SnGe$_{7}$Si$_{2}$ [R3m] ((0001)-plane biaxial strain: +1.5%) was studied in DFT (PBE) (remark: doubtful), where its electronic density of states near the Fermi level (within about 0.2 eV) equals 0.037 states/eV per atom.
Within Tersoff (force field), SiGe$_{9}$ [Imm2] (-1.5% (100) biaxial strain, out-of-plane dimension fixed) is found to have an elastic strain energy of 6.397 meV atom⁻¹ and an average of the two in-plane principal stresses (tension taken as positive) of -3.166 GPa.
When WMoS2Se2 (alloy, P63/mmc) is measured, the optical gap is 1.74 eV (nanostructure, UV-Vis absorbance). Within HSE06@PBE, WMoS$_{2}$Se$_{2}$ [Pm] ((001)-plane biaxial strain: +1.5%) is found to have a calculated direct band gap of 1.888 eV.
Within SevenNet-0 (machine-learned potential), ReFe3Ge8 [C222] (remark: doubtful: it relaxed to a cell whose proportions differ from the given one's by over 8%) is found to have a lowest zone-center optical phonon frequency (negative if imaginary) of -92.02 cm⁻¹.